Computed values

vdW-DF2 predicts that scheelite-type barium molybdate has a formation energy of -2.94 eV/atom. Experimentally, it has a formation enthalpy of -370 kcal/mol (298 K).
r2SCAN, corrected for spin-orbit coupling predicts that nickel orthotellurate (R3) has a calculated band gap of 1.69 eV. As measured, it has a band gap of 2.6 eV (single crystal, optical transmittance).
optB86b-vdW predicts that C14 ScMn2 (P63/mmc) (remark: in its own antiferromagnetic order) has a net magnetic moment of 0.00 μB/atom.
r2SCAN+D3 predicts that zinc-blende ZnS (F-43m) has a formation energy of -0.97 eV/atom. Experiment gives it a formation enthalpy of -1.05 eV/atom (β).
r2SCAN+rVV10 gives RbPSe6 (Pca21) a cohesive energy of 2.99 eV per atom.
PET-OMATPES (a learned potential that was trained on r2SCAN), at its own relaxed structure and not DFT's predicts that TaCl4 (C2/m) has a formation energy of -1.56 eV/atom. In experiments on it, the formation enthalpy is -705 kJ/mol (monoclinic, 298 K).
revPBE predicts that cubic Laves phase ZrCr2 has a spin moment of Cr of 0.00 μB.
AM05 gives 3C-silicon carbide a volume of 10.3 Å³/atom. When it is measured, the volume is 10.35 Å³/atom (diffraction).
PBE0 gives Pr3Ga3Ge2O10S3 (P-62c) a lattice constant a of 10.110 Å and a lattice constant c of 7.413 Å.
B3LYP gives cubic perovskite potassium niobate an isotropic shear modulus of 123 GPa, an isotropic Young's modulus of 304 GPa, an isotropic Poisson's ratio of 0.234, an elastic constant C11 of 405 GPa, an elastic constant C12 of 82.4 GPa and an elastic constant C13 of 82.4 GPa. When KNbO3 (Pm-3m) is measured, the C11 is 255 GPa (cubic, high-temperature cubic phase) and the C12 is 80 GPa (cubic perovskite).
DFT-PBE gives xenotime-type lutetium phosphate a bulk modulus of 141 GPa. Experimentally, LuPO4 (I41/amd) has a bulk modulus of 169.3 GPa (Hill average of elastic constants measured by Brillouin scattering).
r2SCAN+D4 gives LaCoGe3 (I4mm) a volume of 18.4 Å³/atom. In the lab, it shows a volume of 18.67 Å³/atom (diffraction).
RPBE gives rock-salt niobium nitride a volume of 10.9 Å³/atom. Experimentally, it has a volume of 10.47 Å³/atom (diffraction).
QSGW with the vertex gives indium antimonide-I (on the r2SCAN+rVV10 structure) a calculated band gap of 0.30 eV. Experimentally, InSb (F-43m) has a band gap of 0.17 eV (sphalerite, 300 K, direct).
PBE+D3 predicts that cubic CsPbCl3 (Pm-3m) has a lattice constant a of 5.668 Å. Measurements on it find a = 5.605 Å (perovskite, high-temperature form, above 47 C).
vdW-DF2 predicts that Y5Si3 (P63/mcm) has a lattice constant a of 8.556 Å and a lattice constant c of 6.513 Å. Experimentally, it has a = 8.403, c = 6.303 Å (Mn5Si3 type).